Calculated properties

Lu2MnHf2N5 (#12); r²SCAN; enthalpy of formation: -1.74 eV per atom
FeB2 (Pmmn), pH: 0; a Pourbaix diagram (r2SCAN, with tabulated energies of ions and oxides); energy above the Pourbaix hull at pH = 0 and E = 0.34 V: 3.24 eV per atom; dissolved plus gaseous atom fraction on an O- and H-free basis (pH = 0, E = 0.34 V): 100 %; volume ratio of oxygen-containing solid products to the parent phase at pH 0 and 0.34 V: 0.0
Ca2As (#139); r2SCAN+rVV10; rigidity modulus: 35 GPa; Young's modulus: 83 GPa
NaZnP (P63/mmc), (11-24) surface; r²SCAN; surface formation energy: 0.69 J/m²
Y2Zr4O11 (#8); HSE; theoretical direct band gap: 5.81 eV; theoretical Eg (with SOC): 5.62 eV
MnFe6Ge6 (#191); r²SCAN; crystallographic density Dx: 7.76 g/cm³; formation energy with respect to competing phases: 37 meV per atom; cohesive energy per atom: 4.23 eV per atom; total density of states (TDOS) at EF: 0.40 per eV per atom
Th3Rh3Sb4 (#220); r²SCAN; crystallographic density Dx: 10.45 g/cm³; formation energy with respect to competing phases: 14 meV per atom; cohesive energy per atom: 5.50 eV per atom; total density of states (TDOS) at EF: 0.98 per eV per atom
RbFe(CO3)2 (#146); r2SCAN+U+rVV10; rigidity modulus: 22 GPa; Young's modulus: 57 GPa